Computed values

| compound | space group | case | functional | remark | result | experimental value |
|---|---|---|---|---|---|---|
| tetragonal SnTiCa2O6 | P4/mmm | - | DFT (LDA) | doubtful: it includes the strain energy of another functional's geometry | ΔHf -2.9 eV atom⁻¹ | - |
| Y2TaNbO8 | C2 | F substituting for O (site 4 of 4), 1 in 16 | HSE06@PBE | - | computed largest eigenvalue gap in the neighborhood of the Fermi level 4.168 eV; computed energy separation between the highest filled and lowest empty states 1.211 eV; net spin magnetisation per cell 1 Bohr magnetons; maximum atom-resolved spin moment 0.489 Bohr magnetons | - |
| rhombohedral perovskite GaLaO3 | - | - | DFT-PBE | - | computed largest eigenvalue gap in the neighborhood of the Fermi level 3.357 eV; computed energy separation between the highest filled and lowest empty states 3.357 eV | GaLaO3 (Pnma): band gap 4.4 eV |
| tetragonal CoFe4 | I4/mmm | - | r2SCAN+rVV10 | - | magnetization M 2.5 Bohr magnetons per atom | - |
| D019 Fe3Ge | P63/mmc | - | DFT (LDA) | - | magnetization M 1.5 Bohr magnetons per atom | saturation moment per atom 1.65 μB (ε (hexagonal)) |
| orthorhombic CoFe2 | Fmmm | (0 1 0) surface, 4.0 Å film | DFT-PBEsol | - | surface energy 2.7 J m⁻² | - |
| rhombohedral GeSb2Te4 | R-3m | - | PET-MAD-S 1.6 (machine-learned potential) | - | V/N 30 Å^3/atom | - |
| scheelite ThGeO4 | - | (0 0 1) surface, 14.3 Å film | MACE-MPA-0+D3(BJ) (machine-learned potential) | - | surface energy 1.1 J m⁻² | - |
| BN | F-43m | (110) surface, 10.3 Å film | DFT (LDA) | - | electron affinity 4.6 eV | BN (cubic, F-43m): electron affinity -0.3 eV |
| HfGeSi4N8 | Pm | - | DFT-PBEsol | doubtful | directional harmonic mean hole mass ⟨1/mh*⟩⁻¹ 1.520 m_e | - |
| Na3LiF4 | Pm-3m | - | DFT-PBE | - | density ρ 2.623 g/cm3; average nearest-neighbor distance 2.291 Å; unit-cell edge length a 4.581 Å; mean interatomic distance between lithium and its 6 nearest neighbouring atoms 2.291 Å; mean interatomic distance between sodium and its 6 nearest neighbouring atoms 2.291 Å | - |
| triclinic Ga4TeS3Se2 | P1 | - | DFT-PBEsol | - | V/N 24 Å^3/atom | - |
| orthorhombic TiZrSrBaO6 | Pmm2 | - | MACE-MPA-0+D3(BJ) (machine-learned potential) | - | θD^el 519.4 K | - |
| orthorhombic AlInMn | Fmmm | Al-site Ge (Ge_Al), 25% Ge | DFT-r2SCAN | - | DOS within ~0.4 eV of EF 0.500 states/eV per atom; spin polarisation of the electronic states near the Fermi level -17.67 %; net spin magnetisation per cell 9.137 Bohr magnetons; maximum atom-resolved spin moment 2.582 Bohr magnetons | - |
| rhombohedral GeSb2Se4 | R-3m | (10-11) surface, 3.5 Å film | DFT-PBE | - | vacuum work function 4.8 eV | - |
| tetragonal Be2CaGe2 | P4/nmm | neutral Ge vacancy (V_Ge) (5-fold site), 30-atom cell, from the pure elements | DFT (LDA) | doubtful: it includes the strain energy of another functional's geometry | ΔEf 3.2 eV | - |